First-principles data

compound, space group, case, experiment, functional, remark, result
GeZrO4, Cmmm, "(100) surface, 13.1 Å film", -, DFT (PBE), -, theoretical band-gap energy 1.00 eV
NiSi2, Fm-3m, "(110) surface, 5.8 Å film", -, DFT (LDA), -, electronic DOS in a window of about ±0.2 eV centered on the Fermi energy 0.456 states/eV per atom
CdCr2S4, I4_1/amd, "Cd-site Fe, 1 in 4", -, hybrid DFT (HSE06), -, theoretical occupied-unoccupied gap 1.962 eV; net μ_spin per cell 28 μ_B; max. atomic spin moment ms 3.545 μ_B
graphite (C), P63/mmc, "sheet, 2 layers", "C (graphene monolayer, P63/mmc): work function = 4.65 eV (monolayer, ultraviolet photoemission spectroscopy)", DFT (r2SCAN), -, electron work function 4.35 eV
HfO6Sr2Ti, I4/m, -, -, DFT (PBE), doubtful, CBM effective mass 0.84 mₑ
B6Eu, Pm-3m, "Eu-site Sr, 1 in 4", -, DFT (PBEsol), -, electronic DOS in a window of about ±0.4 eV centered on the Fermi energy 0.804 states/eV per atom; spin polarization near EF 94.59 %; net μ_spin per cell 20.43 μ_B; max. atomic spin moment ms 6.477 μ_B
ilmenite-type O3TiZn (0001) surface, R-3, 9.4 Å film, bulk O3TiZn (R-3): band gap = 3.06 eV, DFT (PBE), -, theoretical minimum direct band gap 3.206 eV
CrO3, Ama2, "neutral Cr vacancy, 32-atom cell", -, r²SCAN+rVV10, -, net μ_spin per cell 0.000 μ_B; max. atomic spin moment ms 0.548 μ_B